Calculated properties

crystal; symmetry; case; observed; method; remark; result
MnPd3; P63/mmc; neutral Pd vacancy, 24-atom cell; -; r2SCAN meta-GGA; -; "density of states within about 0.4 eV of the Fermi level 0.703 states/eV per atom; spin polarisation near the Fermi level -18.50 %; net spin moment of the cell 29.64 μB; largest spin moment on one atom 4.314 μB"
ZrNbRuC; P-6m2; (11-20) surface, 4.7 Å film; -; r2SCAN meta-GGA; -; "mean distance to the nearest neighbour 2.252 Å; distance between the film's outermost nuclei 3.179 Å; shortest distance between two atoms 2.068 Å"
Cs6AlSb3; P2_1/m; -; -; r2SCAN+rVV10; doubtful: it includes the strain energy of another functional's geometry; formation energy -0.64 eV/atom
Fe3Ni3Pd2; Cmmm; -; -; EAM (force field); -; "shear modulus (Hill average) 48.56 GPa; Young's modulus (Hill average) 131.4 GPa; highest zone-centre vibration of the computed cell 263.6 cm⁻¹; energy of mixing from Fe3Pd5 and Fe3Ni5 in the Cmmm structure 28.70 meV/atom; Poisson's ratio (Hill average) 0.352; longitudinal speed of sound in a polycrystal 4.773 km/s"
NiAuAgIn2; P3m1; (11-20) surface, 4.4 Å film; -; HISS; doubtful; density of states within about 0.2 eV of the Fermi level 0.386 states/eV per atom
ScTiNi4Al2; P4/mmm; tantalum incorporated on the titanium sublattice (Ta_Ti), 1 of 4 replaced; -; r2SCAN meta-GGA; -; "lattice constant a 4.196 Å; lattice constant c 5.962 Å; mean distance from the doped site to its 8 nearest neighbours 2.532 Å; change in volume per atom 0.680 %"
FeCo3; P-3m1; (10-10) surface, 8.5 Å thin film; -; SevenNet-l3i5 (machine-learned potential); -; surface energy 2.15 J/m2
Nb2Ge; I4/mcm; -; -; rev-vdW-DF2; -; density of states within about 0.4 eV of the Fermi level 0.730 states/eV per atom
MoTlOCl4; C2; -; -; DFT-LDA; doubtful; largest spin moment on one atom 0.476 μB
CoIn2; Fddd; (100) surface, 7.7 Å thin film; -; DFT (PBEsol); -; net magnetic moment 0.20 μB/atom
ferroelectric lithium niobate; R3c; tantalum incorporated on the lithium sublattice (Ta_Li), 1 of 14 replaced; undoped LiNbO3 (R3c): band gap = 3.97 eV (optical absorption edge); HSE12s; doubtful: the run may have ended in a false, metastable or unconverged electronic or spin state; "calculated widest gap near the Fermi level 4.154 eV; calculated gap between filled and empty levels 0.000 eV; net spin moment of the cell 2 μB; largest spin moment on one atom 0.358 μB"
Cu2Ge3O8; C2/m; (100) surface, 9.6 Å thin film; -; r2SCAN+D3(BJ); not the ground state; net magnetic moment 0.15 μB/atom
InAl2As3; Cc; (010) surface, 18.5 Å film; -; optB86b-vdW; doubtful: it includes the strain energy of another functional's geometry; surface energy 0.79 J/m2
InBiTe; Pnma; (010) surface, 6.7 Å thin film; -; DFT-LDA; -; calculated band gap 0.43 eV
ordered Cd0.5Zn0.5S0.75Se0.25; Fmm2; tellurium incorporated on the sulfur sublattice (Te_S) (site 2 of 2), 1 of 12 replaced; -; r2SCAN+D3(BJ)-ATM; doubtful: it includes the strain energy of another functional's geometry; substitution energy 1.13 eV
Cs2SnF6 (cesium hexafluorostannate); Fm-3m; -; -; vdW-DF3-opt1; -; bulk modulus 19 GPa
MgVO3; Cmcm; Fe substituting for V, 1 in 8; -; r2SCAN meta-GGA; -; "lattice constant a 5.249 Å; lattice constant b 10.13 Å; lattice constant c 5.223 Å; mean distance from the doped site to its nearest neighbour 1.727 Å; change in volume per atom 0.160 %"
Ag2SiTe3; P21/c; -; -; r2SCAN meta-GGA; -; mean electron effective mass 0.49 m_e
Pd3CuGa2; Ibam; (010) surface, 6.6 Å thin film; -; HSE12s; -; work function 4.74 eV
Y4InS2; P2_1/m; gallium incorporated on the indium sublattice (Ga_In), 1 of 4 replaced; -; r2SCAN meta-GGA; -; "lattice constant a 3.950 Å; lattice constant b 13.48 Å; lattice constant c 6.834 Å; mean distance from the doped site to its 6 nearest neighbours 3.034 Å; change in volume per atom -1.054 %"
NaLiMnI2Br2; C2; -; -; DFT (PBEsol); -; net magnetic moment 0.71 μB/atom
CdZn4S4Se; I-4m2; (100) surface, 7.8 Å film; -; DFT (PBEsol); -; electron affinity 3.88 eV
La2Pd4Ga3Si; C222; neutral gallium monovacancy (V_Ga) (5-fold site), pure-element reservoirs, 30-atom supercell; -; DFT (PBEsol); -; formation energy 2.05 eV
Mg2Cd4SSe5; Pm; Sb substituting for Se (site 1 of 5), 1 in 10; -; r2SCAN meta-GGA; -; substitution energy 3.03 eV